Computed values

Within WC, orthorhombic Hf3Ni2Si3 [Cmcm] (under biaxial strain of +1.6% in the (010) plane) is found to have a density of electronic states g(E) within roughly 0.4 eV on either side of the Fermi level of 0.541 states/eV per atom.

cubic perovskite CsCdCl3 (under biaxial strain of +1.5% in the (001) plane) was studied in DFT-PBE, where its atomic volume equals 30.8 Å^3/atom. When unstrained CsCdCl3 (Pm-3m) is measured, the volume is 28.12 Å³/atom (diffraction).

Within DFT (LDA), hexagonal In2GaAs3 [P63mc] (under biaxial strain of -0.5% in the (0001) plane) is found to have an E_strain of 0.541 meV atom⁻¹ and an average in-plane normal stress (+ tensile, − compressive) of -0.676 GPa.

rhombohedral ordered FeCo2In0.5Al0.5 [R-3m] (under biaxial strain of +2.4% in the (0001) plane) was studied in DFT (LDA) (remark: doubtful), where its density of electronic states g(E) within roughly 0.2 eV on either side of the Fermi level equals 0.364 states/eV per atom and its spin polarization near the Fermi level equals 14.67 %.